Computed values

When Au6Cu (P4/mmm) is calculated with PBEsol, the bulk modulus is 151 GPa.
We ran PET-OMat-S (machine-learned potential) on rhombohedral In3Al2P3As2 (R3m) (remark: without LO-TO splitting) and found that its highest zone-center phonon frequency is 421 cm⁻¹.
When tetragonal AgCuAl2Te4 (I-4) (+3% biaxial (100) strain at constant perpendicular cell length) is calculated with PBEsol, the energy relative to the unstrained cell is 17.27 meV/atom and the mean in-plane stress, positive in tension is 3.046 GPa.
We ran r2SCAN on cubic La6GaFeO2 (Fm-3m) (remark: not the ground state) and found that its volume is 25.3 Å³ per atom.
As measured, BeTe (F-43m) has a highest zone-centre phonon of 461 cm⁻¹ (film, Raman scattering). We ran r2SCAN on BeTe (F-43m) (remark: without LO-TO splitting) and found that its highest zone-center phonon frequency is 455 cm⁻¹.
When trigonal Zr2NbC2N (P-3m1) is calculated with HSE06, the density of states within about 0.2 eV of the Fermi level is 0.192 states/eV per atom.
When orthorhombic YCoAl2 (Cmcm) is calculated with HSE06 (remark: without LO-TO splitting), the highest zone-center phonon frequency is 344 cm⁻¹.
When cubic TiCu2Ga (F-43m) is calculated with HSE06 (remark: without LO-TO splitting), the highest zone-center phonon frequency is 278 cm⁻¹.